Calculated properties

Formula; Space group; Functional; Elastic constant C33 [GPa]; Elastic constant C44 [GPa]; Poisson's ratio (Hill average); Longitudinal speed of sound in a polycrystal [km/s]; Transverse speed of sound in a polycrystal [km/s]; Elastic Debye temperature [K]; experimental value
tetragonal KMgBi; P4/nmm; r2SCAN; 33.97; 10.51; 0.235; 3.043; 1.790; 182.7; Debye temperature 212 K (single crystal, calorimetric, T^3 term of heat capacity)